Calculated properties

Formula  Space group  Case  Method  Remark  Calculated band gap Eg [eV]  measured
ScNiCu intermetallic  I4mm, #107  (110) facet, 9.0 Å thick  hybrid DFT (HSE06)  -  0.00  -
Ni3Cu2Ga intermetallic  P-3m1, #164  (11-20) facet, 7.9 Å thick  HSE12s  -  0.00  -
ordered Hg0.5Zn0.5O  I-42d, #122  (110) facet, 3.5 Å thick  DFT (PBEsol)  -  1.76  -
ordered Cs0.5Rb0.5LaO2  P-6m2, #187  (11-20) facet, 3.7 Å thick  hybrid DFT (HSE06)  -  2.96  -
scandium bismuth oxide (ScBiO3)  P21/c, #14  (010) facet, 11.1 Å thick  hybrid DFT (HSE06)  -  3.23  -
lithium barium arsenide (Li2BaAs2)  I4/mmm, #139  (100) facet, 11.2 Å thick  DFT (PBEsol)  -  0.23  -
ordered CrTa0.5Nb0.5C2  R-3m, #166  (11-20) facet, 7.7 Å thick  DFT (PBEsol)  -  0.00  -
strontium antimonide (Sr2Sb)  I4/mmm, #139  (100) facet, 12.4 Å thick  hybrid DFT (HSE06)  -  0.00  -
ordered Sr0.75Ca0.25ZrN2  C2/m, #12  -  HSE03+SOC  -  0.00  -
dicalcium cuprate  Immm, #71  (100) facet, 8.1 Å thick  hybrid DFT (HSE06)  -  0.00  bulk Ca2CuO3 (Immm): band gap = 1.7 eV (electron spectroscopy)
SrCuO4  P-1  (001) surface, 12.2 Å film  hybrid DFT (HSE06)  -  0.00  -
barium scandium silicide (BaScSi)  P4/nmm, #129  -  DFT (PBEsol)  -  0.00  -
SnGe  P63/mmc  (0001) surface, 14.1 Å film, hydrogen-capped  DFT (r2SCAN)  doubtful: the gap is so narrow that the bands may be crossed or inverted  0.14  -
AgCu3  P4/mmm  (110) surface, 11.4 Å film  DFT (LDA)  -  0.00  -
SrPd2GaSi  P4/nmm  -  HSE03  -  0.00  -
W6Ag intermetallic  -  thin (110)-oriented layer, ~8 Å slab cut parallel to the {521} planes of the cubic parent structure  DFT (LDA)  -  0.00  -